At the DFT (PBE) level, Ga4P3N (Cm) (+1.2% biaxial strain in the (010) plane) shows a first-shell Ga bond distance (max.) of 2.454 Å and a strain along the (010) plane normal of -0.714 %. At the PET-OMAD-S (machine-learned potential) level, LiIr (No. 187) shows an atomic volume of 13.1 Å³/atom. As measured, it has a volume of 13.36 Å³/atom (diffraction). According to DFT (PBEsol), TiAg (No. 187) (at p = 7.5 GPa) has a lattice constant a of 2.751 Å, a c of 4.734 Å, a density ρ of 8.334 g/cc, a mean nearest-neighbor separation of 2.751 Å and an average nearest-neighbor distance at the 12-coordinate Ag site of 2.801 Å. At the DFT (PBEsol) level, Co₃Al₄ (No. 12) shows an atomic volume of 13.8 Å³/atom. At the PBE+D3(BJ) level, HfPtS₄ (No. 10) (uniaxial strain ε = -3% along [001]) (remark: without LO-TO splitting) shows a highest-frequency Γ mode without LO–TO splitting of 353 cm-1. According to DFT-LDA, Ga2PSb (P-4m2) (on the lattice of Ga2AsSb) has a bulk modulus K of 52 GPa. According to GLLB-SC, TiRuO₃ (No. 161) (at p = 7.5 GPa) has a hole eff. mass (directional harmonic avg.) of 1.196 m0. At the Stillinger-Weber (force field) level, ordered CdS₀.₇₅Se₀.₂₅ (No. 160) (+1% biaxial strain parallel to (0001)) shows an atomic volume of 25.9 Å³/atom.